First-principles data

r2SCAN predicts that substitutional hydrogen on the oxygen site (H$_{O}$) (site 3 of 3) in β-Lu$_2$Si$_2$O$_7$ (1 out of 28) has a total spin magnetic moment of the cell of 1 Bohr magnetons and a maximum atom-resolved spin moment of 0.097 Bohr magnetons. HSE06 gives NiRhF$_6$ (R$\bar{3}$) a calculated bandgap energy of 2.02 eV. HSE12s predicts that substitutional germanium on the gallium site (Ge$_{Ga}$) (next to 6 Ga, 3 Rh, 4 Ru and 1 Sc) in ScRu$_2$RhGa$_4$ (R$\bar{3}$m) (1 out of 16) has an electronic DOS in a window of about ±0.4 eV centered on the Fermi energy of 0.235 states/eV per atom. HSEsol gives substitutional scandium on the titanium site (Sc$_{Ti}$) in TiWCoPt (Pmmm) (1 out of 8) an electronic DOS in a window of about ±0.4 eV centered on the Fermi energy of 0.622 states/eV per atom. r2SCAN predicts that a neutral Ni vacancy in TaRhNi4 (F-43m) (24-atom cell) has an electronic DOS in a window of about ±0.4 eV centered on the Fermi energy of 1.125 states/eV per atom. PBEsol gives Mg$_4$NbRh$_5$ (P4/mmm) (remark: without LO-TO splitting) a highest Γ-point phonon frequency of 343 1/cm. SevenNet-l3i5 (machine-learned potential) predicts that the (110) surface of MgRuRhSi (F-43m) (8.4 Å film) has an E$_{surf}$ of 1.51 J/m^2. HSE06 predicts that Ti$_2$CAs (P6$_3$/mmc) has a bulk modulus B$_0$ of 191 GPa. HSE06 predicts that Ti$_2$PdGe$_2$ (P4/mbm) has a calculated bandgap energy of 0.00 eV. LDA gives Fe2P2O7 (C2/m) a maximum atom-resolved spin moment of 3.727 Bohr magnetons. r2SCAN predicts that Heusler NbCo$_2$Ga (110) (4.2 Å slab) has an electronic DOS in a window of about ±0.2 eV centered on the Fermi energy of 0.760 states/eV per atom, a spin polarisation of the electronic states near the Fermi level of -13.66 % and a maximum atom-resolved spin moment of 1.048 Bohr magnetons. r2SCAN gives Ba$_6$CaMg (100) (I4/mmm) (9.5 Å slab) an E$_{surf}$ of 0.33 J/m^2. PBEsol predicts that a neutral ruthenium-site vacancy (V$_{Ru}$) in Nb$_6$RuIn (Pm$\bar{3}$) (32-atom supercell) has an electronic DOS in a window of about ±0.4 eV centered on the Fermi energy of 0.916 states/eV per atom. r2SCAN predicts that Al$_3$GaSb$_3$As (R3m) has a longitudinal sound speed in the polycrystalline material of 4.906 km s⁻¹, a transverse wave speed c$_T$ in a polycrystalline solid of 2.829 km s⁻¹ and a θ$_D$ from elastic constants of 309.3 K. r2SCAN predicts that substitutional lanthanum on the strontium site (La$_{Sr}$) in SrMgAuAg (R3m) (1 out of 13) has an a of 4.707 Å, a c of 15.79 Å, an average nearest-neighbor distance at the 14-coordinate dopant site of 3.497 Å and an atomic volume change ΔΩ/Ω$_0$ of -0.649 %. r2SCAN gives CaSnO$_3$ (Pnma) a calculated bandgap energy of 3.25 eV. Experiment gives it a band gap of 4.4 eV (powder, diffuse reflectance). PBEsol gives the (110) surface of Sc2NiAg (P4/mmm) (9.0 Å film) an electronic DOS in a window of about ±0.2 eV centered on the Fermi energy of 0.899 states/eV per atom. r2SCAN+D3(BJ)-ATM gives a neutral indium-site vacancy (V$_{In}$) in InGa$_3$Te$_2$Se$_2$ (R3m) (32-atom supercell, referenced to the pure elements) a formation energy of 2.37 eV. HISS predicts that SrAg$_4$Ge$_2$ (100) (Cmmm) (8.8 Å slab) has a calculated bandgap energy of 0.00 eV. LDA gives epsilon-TaN (P$\bar{6}$2m) an electronic DOS in a window of about ±0.4 eV centered on the Fermi energy of 0.121 states/eV per atom. MS-B86bl gives a neutral O vacancy (site 1 of 4) in MgV3O4F4 (Pm) (24-atom cell, from the pure elements) (remark: doubtful: it includes the strain energy of another functional's geometry) a formation energy of 5.06 eV. PBEsol predicts that substitutional copper on the silver site (Cu$_{Ag}$) in TaCo$_4$Ag (F$\bar{4}$3m) (1 out of 4) has an electronic DOS in a window of about ±0.4 eV centered on the Fermi energy of 1.277 states/eV per atom, a spin polarisation of the electronic states near the Fermi level of -45.32 % and a maximum atom-resolved spin moment of 0.928 Bohr magnetons. r2SCAN+rVV10+SOC predicts that substitutional bismuth on the selenium site (Bi$_{Se}$) (site 3 of 7) in TiMo$_3$Se$_7$Te (P1) (1 out of 14) (remark: doubtful: it includes the strain energy of another functional's geometry) has a substitution energy E$_{sub}$ of 2.06 eV. r2SCAN+rVV10 gives BeZn$_3$S$_4$ (100) (I$\bar{4}$2m) (13.1 Å slab) a conduction band minimum below the vacuum level of 4.97 eV. HLE17 predicts that neutral sulfur on the selenium site (S$_{Se}$) (site 5 of 5) in CdZn$_5$SSe$_5$ (Cm) (36-atom supercell) has a calculated largest energy gap near the Fermi level of 2.102 eV and a calculated energy gap between occupied and unoccupied states of 2.102 eV. PET-OMat-S (machine-learned potential) gives substitutional tin on the magnesium site (Sn$_{Mg}$) (12-fold site) in BaMg$_6$Al$_2$ (P4/mmm) (1 out of 48) a substitution energy E$_{sub}$ of -0.61 eV. PBEsol+DMFT gives MnNiSn (110) (F$\bar{4}$3m) (6.1 Å slab) a largest paramagnetic-state d-shell local moment at long times of 3.830 Bohr magnetons and a largest instantaneous d-shell magnetic moment of 3.918 Bohr magnetons. PBEsol predicts that a neutral Cu vacancy in IrCu2Al9 (P4/mmm) (48-atom cell) has an electronic DOS in a window of about ±0.4 eV centered on the Fermi energy of 0.339 states/eV per atom. r2SCAN gives substitutional hafnium on the tungsten site (Hf$_{W}$) (site 2 of 7) in Ta$_4$NbW$_{11}$ (P$\bar{4}$m2) (with 4.55% hafnium) an a of 4.539 Å, a c of 12.83 Å, an average nearest-neighbor distance at the 8-coordinate dopant site of 2.818 Å and an atomic volume change ΔΩ/Ω$_0$ of 0.729 %. PBEsol predicts that substitutional aluminum on the zinc site (Al$_{Zn}$) (5-fold site) in Ca$_2$Pt$_4$Zn$_3$Sn (P$\bar{4}$m2) (1 out of 12) has an electronic DOS in a window of about ±0.4 eV centered on the Fermi energy of 0.356 states/eV per atom. BEEF-vdW predicts that a neutral niobium-site vacancy (V$_{Nb}$) in Sr$_2$CaNbO$_6$ (P2$_1$/c) (40-atom supercell, referenced to the pure elements) (remark: doubtful: it includes the strain energy of another functional's geometry) has a formation energy of 11.51 eV. PBEsol gives CsRb$_3$Au$_4$ (10$\bar{1}$0) (R$\bar{3}$m) (8.3 Å slab) an IP of 3.43 eV.